First-principles data

Q: What does GGA-PBE give for MgCdSSe (P3m1) (fixed MgZnSSe cell)?
A: The softest optical mode frequency at q = 0 (negative if unstable) is 34.50 cm⁻¹.

Q: What does GGA-PBEsol give for NbMo₃ (Pm3̄n)?
A: The mean density of states in a window of roughly ±0.2 eV centred on EF is 0.774 states/eV per atom.

Task: estimate the GGA-PBEsol result for Zn₄GeSiO₈ (I4̄) (sheared by +3.6% between the [001] and [100] axes).
Answer: electron effective mass 0.29 mₑ

Task: estimate the GGA-PBEsol result for CaCdF₄ (P4/mmm).
Answer: hole conductivity effective mass (directional harmonic mean) 1.957 mₑ

Q: What does GW (G₀W₀@PBE) give for ScCu₂GaO₄ (P3̄m1) (fixed ScCu₂InO₄ cell)?
A: The calculated minimum direct band gap is 1.770 eV.

Q: What does SCAN give for Na₂CaOF₂ (P4/mmm) (+1% biaxial strain parallel to (001), zero out-of-plane strain)?
A: The calculated VBM–CBM gap is 2.43 eV.

Q: What does rigid-ion Morse (force field) give for TiSiO4 (P2) (-3.6% uniaxial strain along [010])?
A: The atomic volume is 16.0 Å3/atom.

Task: estimate the GGA-PBE result for BaAg₂ZrTe₄ (Cmm2) (uniaxially strained by +0.5% along [010]).
Answer: atomic volume 35.7 Å3/atom

Q: What does GGA-PBEsol give for cubic RbPbBr3 (Pm-3m)?
A: The softest optical mode frequency at q = 0 (negative if unstable) is -33.45 cm⁻¹.

Q: What does GGA-PBEsol give for MnHfO₃ (R3c) (remark: not the ground state)?
A: The E_f is -2.68 eV per atom.

Task: estimate the GGA-PBE result for La₃VIn₄ (Cmcm).
Answer: atomic volume 28.9 Å3/atom

Task: estimate the GGA-PBE result for ordered Cd₀.₅Zn₀.₅S (F4̄3m).
Answer: energy relative to the P4̄m2 ordering 14.37 meV atom⁻¹

Q: What does PBE+D3(BJ) give for selenium (Se) (P3₁21)?
A: The elastic stiffness c33 is 98.60 GPa, the elastic stiffness c44 is 37.23 GPa and the Poisson's ratio from the Hill-averaged bulk and shear moduli is 0.220.
Experiment gives Se (P3121) a C33 of 74.1 GPa (hexagonal, single crystal, 300 K), a C44 of 14.9 GPa (hexagonal, single crystal, 300 K) and a Poisson's ratio of 0.27 (trigonal, isotropic value calculated from elastic data).

Task: estimate the PBE+D3(BJ) result for CoNbS4 (P-6m2).
Answer: crystal density 4.528 g/cm3, average distance from each atom to its closest neighbor 2.353 Å, cell length a 3.270 Å, unit-cell edge length c 11.09 Å and average distance from the Co site to its 6 nearest neighbors 2.246 Å

Task: estimate the mBJ result for TiSiC2 (P63mc) (+3% biaxial strain in the (0001) plane).
Answer: hole conductivity effective mass (directional harmonic mean) 0.699 mₑ

Task: estimate the PET-OMAD-S (machine-learned potential) result for Y2ScNbO7 (Cm) (-2.4% biaxial strain in the (010) plane).
Answer: energy difference ΔE with respect to the unstrained lattice 9.285 meV atom⁻¹ and average of the two in-plane principal stresses (tension taken as positive) -4.019 GPa

Q: What does GFN1-xTB (tight binding) give for Ge₇C (P3m1) (remark: without LO-TO splitting)?
A: The highest-frequency Γ mode without LO–TO splitting is 510 cm⁻¹.

Q: What does GGA-PBEsol give for YLuO₃ (R3̄) (4.5 GPa)?
A: The cell length a is 5.623 Å, the unit-cell edge length c is 14.57 Å, the crystal density is 7.789 g/cm3, the average distance from each atom to its closest neighbor is 2.157 Å and the average distance from the Lu site to its 6 nearest neighbors is 2.196 Å.

Q: What does PET-OMat-S (machine-learned potential) give for AgIr₃Ni₂ (P3m1) (remark: without LO-TO splitting)?
A: The highest-frequency Γ mode without LO–TO splitting is 265 cm⁻¹.

Task: estimate the SevenNet-l3i5 (machine-learned potential) result for BCT-zinc oxide (4.5 GPa) (remark: without LO-TO splitting).
Answer: highest-frequency Γ mode without LO–TO splitting 564 cm⁻¹
When ZnO (P63mc) is measured, the highest zone-centre phonon is 552 cm⁻¹ (the silent B1 mode, at 10 K, by inelastic neutron scattering, on a single crystal).

Q: What does PET-OMAD-S (machine-learned potential) give for Zn₇SSe₆ (Imm2)?
A: The bulk elastic modulus is 64 GPa.

Task: estimate the GGA-PBEsol result for InAlPSb (Pmm2) (at 1 GPa).
Answer: atomic volume 21.3 Å3/atom

Task: estimate the GGA-PBE result for Ru₇Co (Pmmm).
Answer: E_f 0.13 eV per atom

Q: What does GGA-PBEsol give for ZrTi₃Si₃Ge (Pm) ((001) biaxial strain, ε = -1.5%)?
A: The longest Zr bond length in the first coordination shell is 2.908 Å and the εzz (z normal to the (001) plane) is 1.466 %.